Calculated properties

NaPb3 (Pm-3m) / DFT (PBEsol) (remark: doubtful: the k-mesh, or the interpolation on it, may be too coarse) / density of states N(E) averaged over approximately E_F ± 0.2 eV: 0.505 states/eV per atom
ZrCrN2 (P-3m1) / DFT (PBEsol) (remark: not the ground state) / total magnetic moment per atom: 0.57 Bohr magnetons per atom
VSiC2 (No. 156) / PW91 / total magnetic moment per atom: 0.07 Bohr magnetons per atom
ordered WGe0.5Si1.5 (No. 8) / PET-MAD-S 1.6 (machine-learned potential) / cell volume per atom: 13.8 Å3/atom
YTaO4 (P-4m2), at 12 GPa / GW (G0W0 from PBE) / calculated smallest valence-to-conduction band gap at the same k-point: 4.146 eV [experimental value: YTaO4 (C2/c) at ambient pressure: band gap 5.0 eV (transmittance)]
ordered Sn0.5Ge0.5 (No. 194), at a pressure of 4 GPa / DFT (PBE) / density of states N(E) averaged over approximately E_F ± 0.2 eV: 0.531 states/eV per atom / enthalpy difference with respect to the I-4m2 structure: 48.01 meV per atom
MnS2 (Pnnm), +1.5% uniaxial strain along [100] / DFT (r2SCAN) (remark: doubtful) / density of states N(E) averaged over approximately E_F ± 0.2 eV: 0.200 states/eV per atom
ordered Ge0.5Si0.5O2 (No. 20) / DFT (PBE) (remark: doubtful) / orientationally averaged effective hole mass (harmonic average): 5.284 m0